| Formula | Space group | Case | Theory | Remark | Result | experiment |
|---|---|---|---|---|---|---|
| pentlandite Co$_{9}$S$_{8}$ | - | - | r2SCAN+rVV10 | - | crystallographic density D$_{x}$ 5.76 g cm⁻³; cohesive energy (E$_{coh}$) 4.54 eV atom⁻¹; DOS at the Fermi level 0.313 per eV per atom | density = 5.321 g/cm³ (pycnometry), cohesive energy = 4.23 eV per atom |
| tetragonal Bi2 Ca11 O11 | I4/mmm, #139 | - | r2SCAN meta-GGA | - | 633 nm reflectivity contrast between light polarizations 73 points | - |
| (1 1 2) tetragonal Au6 Lu1 Y2 surface | I4/mmm, #139 | - | r2SCAN meta-GGA | perhaps lowered by a distortion | γ$_{surf}$ 1.12 J m-2 | - |
| tetragonal Ga1 P1 | P4$_{2}$/mnm, #136 | temperature: 300, bands: hse06, carriers: holes, doping: 19 | strained cells' stresses (r2SCAN) | - | longitudinal elastic modulus (AMSET input) 134 GPa | - |
| LiSrPO4 | P31c | - | r2SCAN meta-GGA | - | piezoelectric coefficient e$_{33}$ along the direction of its maximum 0.24 C/m2; maximum longitudinal piezoelectric strain coefficient 3.1 pC/N; piezoelectric voltage coefficient g$_{33}$ along the direction of its maximum 48.4 mV m/N; maximum shear-mode piezoelectric charge coefficient 6.1 pC/N; hydrostatic piezoelectric strain constant 0.3 pC/N; maximum thickness-mode coupling k_t² for longitudinal bulk acoustic waves 0.8 % | - |
| orthorhombic Ag2 S2 Se1 Si1 | Cmc2$_{1}$, #36 | - | DD-r2SCANH with spin-orbit coupling | - | DD-r2SCANH minimum direct gap minus fundamental gap 0.23 eV | - |
| orthorhombic Al7 Mg1 Ni6 Si2 Tb2 | Cmmm, #65 | - | r2SCAN meta-GGA | - | minimum over directions of the r2SCAN phonon-limited resistivity ρ at room temperature 7.78 μΩ cm; ρ$_{max}$/ρ$_{min}$ over crystal directions in r2SCAN 2.65; r2SCAN electron-phonon resistivity at 77 K in the Ziman approximation 1.53 μΩ cm; phonon-limited temperature coefficient of resistivity α (r2SCAN, 300 K) 0.387 % per K; Drude mean free time of electrons at room temperature from the r2SCAN functional 19.8 fs; Drude plasma frequency calculated with r2SCAN 4.35 eV | - |
| tetragonal Bi4 Nb13 O13 Ta6 | P4mm, #99 | - | r2SCAN meta-GGA | with spin-orbit coupling | decomposition energy (negative if stable) 91 meV/atom | - |
| CaCu2O3 | Pmmn | - | r2SCAN+U+rVV10, with HSE06's ε∞ | - | static dielectric constant ε$_{0}$ 10.5 | - |
| monoclinic Ag1 Au1 Sb2 Te2 | Cc, #9 | temperature: 600, bands: hse06, carriers: holes, doping: 19 | r2SCAN's bands fitted to HSE06's (with spin-orbit coupling) | - | bandgap of the input band structure (HSE06 with SOC) 0.58 eV | - |
| HfGeO4 | Cmmm | - | HSE06 hybrid DFT | - | computed band-gap energy 3.37 eV | - |
| orthorhombic Bi1 Fe1 O6 W1 | Pna2$_{1}$, #33 | - | r2SCAN+U | - | total magnetic moment per atom 0.00 Bohr magnetons per atom | - |
| Mg5SiSb | P4/mmm | (112) surface | r2SCAN meta-GGA | - | E$_{vac}$ − E$_{F}$ 3.54 eV | - |
| Bi2TiO5 | Pnma | carriers: electrons | HSE06 hybrid DFT | - | min[E$_{CB2}$(k) − E$_{CB1}$(k)] for k near the CBM (HSE06, up to 5 eV) 0.00 eV | - |
| orthorhombic Cr1 F2 | Pbcn, #60 | - | Boltzmann equation in the hybrid HSE06 | without scattering by spins | lattice thermal conductivity anisotropy κ$_{max}$/κ$_{min}$ at room temperature (HSE06) 5.6; κ$_{L}$ along the lowest-κ$_{L}$ direction (HSE06, 300 K) 1.55 W/(m K); average κ$_{L}$ at room temperature (HSE06, BTE) 5.17 W/(m K) | - |
| monoclinic Ca1 F6 H1 O2 Tm3 | P2$_{1}$/m, #11 | - | r2SCAN meta-GGA | - | average volume per atom 12.9 Å³ per atom | - |
| tetragonal Ag2 Sn1 Te4 Zn1 | I$\bar{4}$, #82 | temperature: 600, bands: hse06, carriers: holes, doping: 19 | phonons at Γ and the response to a field (r2SCAN) | - | total (electronic + ionic) dielectric constant passed to AMSET 13.5; effective polar optical phonon energy ħω_po 19 meV | - |
| rhombohedral Mg2 Mo3 O8 | R3m, #160 | - | r2SCAN meta-GGA | - | modulus of rigidity 51.8 GPa; Young modulus 140 GPa | - |
| cubic O2 Sr1 | Pa$\bar{3}$, #205 | - | r2SCAN meta-GGA | - | average volume per atom 15.9 Å³ per atom | O2 Sr1 (I4/mmm): volume = 13.76 Å³/atom (diffraction) |
| cubic Be1 O4 W1 | F$\bar{4}$3m, #216 | - | r2SCAN meta-GGA | - | heat of formation -2.49 eV atom⁻¹ | - |
| ZnGaAlO4 | Imma | - | r2SCAN meta-GGA | - | clamped-ion permittivity ε$_{∞}$ computed with the r2SCAN functional 3.53 | - |
| (1 0 0) monoclinic C3 Fe2 U2 surface | C2/m, #12 | - | r2SCAN meta-GGA | - | γ$_{surf}$ 2.05 J m-2 | - |
| orthorhombic N1 O7 W3 | Amm2, #38 | - | r2SCAN meta-GGA | - | total magnetic moment per atom 0.00 Bohr magnetons per atom | - |
| 3C-SiC | - | carriers: holes | full matrix elements in PBEsol, on HSE06's bands | - | full-matrix-element hole mobility 180 cm²/Vs | - |
| (0001) trigonal Al1 Co2 Si2 surface | P$\bar{3}$m1, #164 | no spin | r2SCAN meta-GGA | - | γ$_{surf}$ 1.78 J m-2 | - |
| orthorhombic Bi2 S3 | Pnma, #62 | - | HSE06+D3 | - | clamped-ion dielectric permittivity ε(∞) 12.18; lowest zone-centre optical mode frequency 27 cm⁻¹; ω$_{max}$(Γ) with LO–TO splitting 319 cm⁻¹ | electronic permittivity = 10.9 (orthorhombic) |
| KSnSb | R-3m | temperature: 300, bands: hse06, carriers: electrons, doping: 19 | AMSET without the carriers' screening of phonons (r2SCAN's bands fitted to HSE06's, with spin-orbit coupling) | - | n-type carrier mobility at room temperature computed with AMSET 282 cm²/Vs; electron drift mobility along the second-best axis at room temperature from AMSET 352 cm²/Vs; Fröhlich scattering fraction for electrons in the impurity-free crystal at room temperature 86 %; electron POP scattering rate at room temperature (undoped crystal) 23.7 per ps; electron mobility at n = 10¹⁹ cm⁻³ and 300 K (AMSET) 184 cm²/Vs; AMSET n-type conductivity at room temperature for n = 10¹⁹ cm⁻³ 295 S/cm | - |
| tetragonal O6 Ta2 Ti1 | P4$_{2}$/mnm, #136 | - | r2SCAN+U | - | total magnetic moment per atom 0.00 Bohr magnetons per atom | - |
| InSBr | Pmmn | (012) surface | r2SCAN meta-GGA | - | γ$_{surf}$ 0.13 J m-2 | - |
| LiYVWO6 | P21 | - | r2SCAN+U with independent particles and r2SCAN+U's gap | - | spread in the absorption edge across light polarizations 0.11 eV; ion-clamped dielectric constant within the independent-particle approximation (IPA) 7.28; α at λ = 589 nm 8.93 per μm; maximum theoretical power conversion efficiency (PCE) of a solar absorber layer 30 nm thick 14.6 % | - |
| cubic Te1 Tm1 | Fm$\bar{3}$m, #225 | - | r2SCAN+rVV10 | - | crystallographic density D$_{x}$ 9.01 g cm⁻³; decomposition energy (negative if stable) 42 meV/atom; DOS at the Fermi level 0.52 per eV per atom | - |
| tetragonal Li5 Rh4 Sc4 Sn5 Ti1 Tl1 | I$\bar{4}$, #82 | - | r2SCAN meta-GGA | - | average volume per atom 17.1 Å³ per atom | - |